Computed values

DFT (r2SCAN) run on Ta2MoS6 (Cm) finished: calculated direct band gap = 0.35 eV
r²SCAN, for the best-conducting or the mean polarisation run on PtCu3Ga8 (P4/mmm), wavelength: 532, thickness: 10 finished: lowest plasmon energy for the most conductive or the average polarisation = 15.02 eV
DFT (r2SCAN) run on full-Heusler ScPd2Sn finished: atomic volume = 17 Å3/atom [measured: volume = 17.19 Å³/atom (diffraction)]
DFT (r2SCAN) run on BaPdBi2 (P4/nmm) finished: E_form = -0.7 eV atom⁻¹
r²SCAN+rVV10 run on NaPa3O8 (Pm-3m) (remark: without LO-TO splitting) finished: highest optical phonon frequency at Γ = 674 cm⁻¹
r²SCAN+D4 run on H5IO3 (Pna21) finished: mass density = 2.32 g/cm³, energy relative to the most stable decomposition products = 44 meV/atom
PBEsol, at 300 K with vibrations run on Sc2MgIn (Fm-3m) finished: vibrationally corrected PBEsol equilibrium volume at 300 K = 21.97 Å3/atom
DFT (r2SCAN) run on KNa3S4 (P-6m2) finished: calculated band gap = 1.2 eV
r²SCAN+D4 run on HgF·H2O (Cmmm) finished: atomic volume = 13 Å3/atom
DFT (r2SCAN) run on Y2Ti3MoO12 (P21/c) finished: E_form = -3.3 eV atom⁻¹
DFT (r2SCAN) run on Ta2Be2Ge (P4/mbm), no spin finished: mass density = 11.60 g/cm³, cohesive energy (E_coh) = 5.65 eV atom⁻¹, density of states at the Fermi energy = 0.515 per eV per atom
DD-r²SCANH with spin-orbit coupling run on TlAgTeO3 (Iba2) finished: calculated band gap = 3.7 eV